First-principles data

HfN (hafnium(III) nitride) (No. 194) / r2SCAN / atomic volume 11.8 Å3/atom [measured: HfN (Fm-3m): volume 11.53 Å³/atom (diffraction)]
TiV₂O₄ (No. 74) / r²SCAN+U / atomic volume 11.1 Å3/atom
MnIr₄ (No. 87) / PBEsol / atomic volume 13.6 Å3/atom
Mn2Fe3Ga3 (C2/m) / r2SCAN / atomic volume 13.1 Å3/atom
CoTiO3 (R-3) / r²SCAN+U / atomic volume 10.3 Å3/atom [measured: volume 10.31 Å³/atom (diffraction)]
Fe₂GeO₄ (iron(II) orthogermanate) (No. 227) / HSE06 / atomic volume 10.7 Å3/atom [measured: volume 10.63 Å³/atom (diffraction)]
PbTi₂O₆ (No. 12) / r²SCAN+U / atomic volume 12.1 Å3/atom
AgZn₂GaSe₄ (No. 121) / r²SCAN+rVV10 / atomic volume 23.4 Å3/atom
Bi₃FeO₇ (No. 4) / r²SCAN+U / atomic volume 13.9 Å3/atom
Ag2AsSe3 (P-1) / r2SCAN / atomic volume 24.6 Å3/atom
Bi₃InS₆ (No. 160) / rev-vdW-DF2 / atomic volume 25.2 Å3/atom
BaCaMgP₂ (No. 36) / r²SCAN+rVV10 / atomic volume 26.2 Å3/atom
Y2S3 (R-3c) / r2SCAN / atomic volume 25.4 Å3/atom [measured: Y2S3 (P21/m): volume 23.57 Å³/atom (293 K, diffraction)]
Sc₅Te₂ (No. 63), non-spin-polarized / r2SCAN / atomic volume 23.0 Å3/atom
AlSiCN (Pmm2) / r²SCAN+rVV10 / atomic volume 10.4 Å3/atom
Mo₂GaC MAX phase (No. 194) / r2SCAN / atomic volume 13.2 Å3/atom